- Sm16AsS15 (space group Pmmm, orthorhombic): the Hubbard-I limit (on PBEsol, with multiplets scaled to measurement) E(empty 4f) − EF 0.39 eV, mean lanthanide oxidation state in the Hubbard-I limit 3
- Sm3YS4 (space group Pm-3m, cubic): the Hubbard-I limit (on PBEsol, with multiplets scaled to measurement) E(empty 4f) − EF 0.28 eV, mean lanthanide oxidation state in the Hubbard-I limit 3
- SmScS2 (space group R-3m, rhombohedral): the Hubbard-I limit (on PBEsol, with multiplets scaled to measurement) E(empty 4f) − EF 0.25 eV, mean lanthanide oxidation state in the Hubbard-I limit 3